First-principles data

Q: What does DFT-HSE06 give for Ac1 F6 Ga1 (R-3m) (at p = 16 GPa)?
A: The theoretical smallest direct gap is 9.383 eV.

Q: What does DFT-r2SCAN give for chalcopyrite CuBSe2 (I-42d) (+1.5% biaxial strain in the (001) plane, other dimensions held)?
A: The strain energy is 4.997 meV per atom and the mean in-plane stress (negative in compression) is 3.051 GPa.

Task: estimate the r2SCAN+D3(BJ)-ATM result for Mg2C3 (Pnnm).
Answer: atomic volume 12.4 Å3/atom

Q: What does DFT-HSE06 give for Cd1 Mg3 S8 Zn4 (P3m1) (remark: doubtful: it includes the strain energy of another functional's geometry)?
A: The formation energy per atom is -1.13 eV per atom.

Q: What does BEEF-vdW give for Ge4 Ta1 V1 (C2/m)?
A: The formation energy per atom is -0.09 eV per atom.

Task: estimate the DFT-r2SCAN result for tetragonal ZrOS (P4/nmm).
Answer: lowest Γ-point phonon frequency excluding acoustic modes (imaginary reported as negative) 166.3 cm-1, mean κ_lat (T = 300 K) 15.96 W m-1 K-1, lattice thermal conductivity κ_⊥ (normal to c) at 300 K 18.69 W m-1 K-1, c-axis lattice thermal conductivity at 300 K 10.50 W m-1 K-1 and mean phonon thermal conductivity κ_ph at 300 K, excluding phonon-isotope scattering 16.40 W m-1 K-1

Q: What does GLLB-SC give for O1 Zn1 (F-43m) (biaxial ε_∥ = +1.6%, (110) plane)?
A: The theoretical bandgap is 2.08 eV.
Experiment gives unstrained O1 Zn1 (zinc blende, F-43m) a band gap of 3.27 eV.

Q: What does PET-OMAD-S (machine-learned potential) give for Al8 Cu1 Ir3 (P422)?
A: The G_H is 46.23 GPa, the E_Hill is 115.6 GPa, the highest Gamma-point phonon wavenumber of the calculated cell is 399.5 cm-1 and the Poisson's ratio ν_H in the Hill approximation is 0.251.

Q: What does DFT-PBEsol give for β-NaN3 (initially R3m)?
A: The formation energy per atom is -0.18 eV per atom.
Measurements on it find a formation enthalpy of 21.25 kJ/mol (thermochemical measurement).

Task: estimate the DFT-PBEsol result for Ga2 O3 S3 Si2 (P1).
Answer: formation energy per atom -1.28 eV per atom

Q: What does rigid-ion Morse (force field) give for normal spinel Mg2SnO4 (Fd-3m)?
A: The atomic volume is 11.6 Å3/atom.

Q: What does DFT-PBEsol give for Cd2Pb2STe3 (P3m1) (remark: doubtful)?
A: The conduction-band effective mass is 0.22 m_e.